{"formula": "monoclinic palladium silver fluoride PdAgF4", "sg": "C2/m", "xc": "GGA-PBEsol", "lowest zone-center optical phonon frequency (negative if imaginary) [cm-1]": 42.08}
{"formula": "monoclinic yttrium tantalum niobium oxide Y2TaNbO8", "sg": "P2", "xc": "MACE-MPA-0+D3(BJ) (machine-learned potential)", "bulk modulus B0 [GPa]": 149}
{"formula": "Sc2Pd4ZnIn", "sg": "R-3m", "case": "-0.75% biaxial strain in the (11-20) plane", "xc": "r2SCAN meta-GGA", "atomic volume [Å³ per atom]": 16.6}
{"formula": "trigonal intermetallic Co8NiIr", "sg": "P3m1", "xc": "mTASK", "density of states N(E) averaged over approximately EF ± 0.2 eV [states/eV per atom]": 0.689, "DOS spin polarization near EF [%]": -55.90, "highest spin moment of any atom [μ_B]": 1.968}
{"formula": "Ba3Y4O9", "sg": "R3", "case": "+2% biaxial strain in the (10-10) plane", "xc": "HSE06 hybrid DFT", "calculated bandgap [eV]": 4.85, "measured": "unstrained Ba3Y4O9 (R3): band gap = 5.59 eV (powder, diffuse reflectance)"}
{"formula": "trigonal Al4In2P3Sb3", "sg": "P3m1", "xc": "r2SCAN meta-GGA", "a [Å]": 4.209, "lattice parameter c [Å]": 20.73, "ρ [g/cm^3]": 4.154, "mean distance to the closest neighbouring atom [Å]": 2.497}
{"formula": "CuAl2-type Sn2Fe", "case": "-0.8% equibiaxial strain in (001)", "xc": "PET-OMat-S (machine-learned potential)", "energy relative to the unstrained structure [meV/atom]": 1.363, "mean biaxial stress (tension positive) [GPa]": -1.439}
{"formula": "tetragonal intermetallic Hf8Zn", "sg": "I4/mmm", "xc": "r2SCAN meta-GGA", "a [Å]": 9.419, "lattice parameter c [Å]": 4.319, "ρ [g/cm^3]": 12.94, "mean distance to the closest neighbouring atom [Å]": 3.094, "minimum first-shell distance around Zn [Å]": 3.091, "maximum first-shell Zn–neighbour separation r_max [Å]": 3.140}
{"formula": "hexagonal Al3MnNiPtZr3", "sg": "P-6", "xc": "GGA-PBEsol", "remark": "without LO-TO splitting", "highest optical phonon frequency at Γ [cm-1]": 316}
{"formula": "rhombohedral scandium uranium oxide Sc6UO12", "sg": "R-3", "xc": "GGA-PBEsol", "Debye temperature from elastic constants [K]": 532.5}
{"formula": "tetragonal chromium nitride CrN", "sg": "I4/mmm", "case": "-2% equibiaxial strain in (110)", "xc": "r2SCAN meta-GGA", "(110) out-of-plane strain [%]": 0.588}
{"formula": "trigonal WVSi2C4", "sg": "P3m1", "xc": "SCAN", "remark": "doubtful: it includes the strain energy of another functional's geometry", "enthalpy of formation [eV per atom]": 0.04}
{"formula": "tetragonal intermetallic Pd9NiAg2", "sg": "P4/mmm", "case": "-1% equibiaxial strain in (001)", "xc": "r2SCAN meta-GGA", "density of states N(E) averaged over approximately EF ± 0.4 eV [states/eV per atom]": 1.038, "DOS spin polarization near EF [%]": -31.36}
{"formula": "trigonal intermetallic Mo2Ru7Co", "sg": "P3m1", "xc": "HSE06 hybrid DFT", "remark": "doubtful", "atomic volume [Å³ per atom]": 13.6}
{"formula": "chalcopyrite ZnSiP2", "case": "+1.6% equibiaxial strain in (001)", "xc": "r2SCAN meta-GGA", "hole conductivity effective mass (directional harmonic mean) [mₑ]": 0.281, "energy relative to the unstrained structure [meV/atom]": 4.339, "mean biaxial stress (tension positive) [GPa]": 2.248, "measured": "unstrained ZnSiP2 (I-42d): hole mass = 0.4 m_e"}
{"formula": "orthorhombic intermetallic La4Pd3Li", "sg": "Pmm2", "xc": "GGA-PBEsol", "density of states N(E) averaged over approximately EF ± 0.2 eV [states/eV per atom]": 0.948}
{"formula": "tetragonal erbium silver telluride ErAgTe2", "sg": "P-42_1m", "case": "pressurized to 4 GPa", "xc": "PBEsol+U", "magnetic moment per atom [μ_B/atom]": 0.75}
{"formula": "rhombohedral scandium iridium oxide Sc3IrO6", "sg": "R-3", "case": "-1% equibiaxial strain in (0001)", "xc": "SevenNet-l3i5 (machine-learned potential)", "atomic volume [Å³ per atom]": 12.1}
{"formula": "trigonal barium nickel copper silicide Ba2NiCu3Si2", "sg": "P3m1", "xc": "GGA-PBEsol", "lowest zone-center optical phonon frequency (negative if imaginary) [cm-1]": 38.71}
{"formula": "La4Ni3O8", "sg": "I4/mmm", "case": "at 6 GPa", "xc": "PET-OMAD-S (machine-learned potential)", "atomic volume [Å³ per atom]": 12.8, "measured": "La4Ni3O8 (I4/mmm) at ambient pressure: volume = 13.72 Å³/atom (diffraction)"}
{"formula": "hexagonal intermetallic MgZrPd2", "sg": "P6_3/mmc", "xc": "r2SCAN meta-GGA", "ρ [g/cm^3]": 7.629, "mean distance to the closest neighbouring atom [Å]": 2.707, "a [Å]": 4.391, "lattice parameter c [Å]": 8.560, "shortest Pd–X distance (X any atom) [Å]": 2.648}
{"formula": "orthorhombic intermetallic Fe3Co", "sg": "Immm", "xc": "N12", "density of states N(E) averaged over approximately EF ± 0.2 eV [states/eV per atom]": 0.545, "mean Fermi speed [10⁵ m/s]": 4.279, "DOS spin polarization near EF [%]": -34.24, "highest spin moment of any atom [μ_B]": 2.592}
{"formula": "tetragonal intermetallic Mn2CoPd9", "sg": "I4/mmm", "case": "ordered, space group I4/mmm, 67% unlike pairs", "xc": "SevenNet-0 (machine-learned potential)", "bulk modulus B0 [GPa]": 118}
{"formula": "tetragonal strontium copper germanide SrCuGe3", "sg": "I4mm", "case": "lattice fixed to that of SrPdGe3", "xc": "HSE06 hybrid DFT", "bulk modulus B0 [GPa]": 60}
{"formula": "orthorhombic Ni3CrSe2S2", "sg": "Cmm2", "xc": "SevenNet-l3i5 (machine-learned potential)", "lowest zone-center optical phonon frequency (negative if imaginary) [cm-1]": 64.26}
{"formula": "high tridymite (SiO2)", "case": "sheared by +2.4% between the [1-100] and [0001] axes", "xc": "BLYP", "average electron effective mass [mₑ]": 0.61, "measured": "SiO2 (amorphous): electron mass = 0.5 m_e (film, tunnelling effective mass, thermally grown thin oxide, Fowler-Nordheim tunnelling)"}
{"formula": "monoclinic KCsI2O6", "sg": "Pm", "case": "+1.5% equibiaxial strain in (001)", "xc": "HSE06 hybrid DFT", "calculated bandgap [eV]": 4.37}
{"formula": "InSc2Al4N7", "sg": "R3m", "xc": "r2SCAN meta-GGA", "ρ [g/cm^3]": 3.970, "mean distance to the closest neighbouring atom [Å]": 1.941, "a [Å]": 3.243, "lattice parameter c [Å]": 56.60, "average distance from the Sc site to its 4 nearest neighbors [Å]": 2.065}
{"formula": "cubic tin arsenide Sn3As4", "sg": "P-43m", "case": "pressurized to 3 GPa", "xc": "r2SCAN meta-GGA", "average electron effective mass [mₑ]": 0.27}
{"formula": "orthorhombic tungsten titanium telluride WTiTe4", "sg": "Cmm2", "xc": "rSCAN", "calculated bandgap [eV]": 0.00}
{"formula": "tetragonal intermetallic ScRuIn5", "sg": "P4/mmm", "xc": "PET-OMat-S (machine-learned potential)", "GH [GPa]": 30.33, "polycrystalline Young's modulus (Hill) [GPa]": 80.03, "elastic stiffness c11 [GPa]": 121.4, "elastic stiffness c12 [GPa]": 46.48, "elastic stiffness c13 [GPa]": 56.58, "elastic stiffness c33 [GPa]": 103.2}
{"formula": "orthorhombic Hg2Cd4SeSTe4", "sg": "C222", "xc": "Stillinger-Weber (force field)", "atomic volume [Å³ per atom]": 31.2}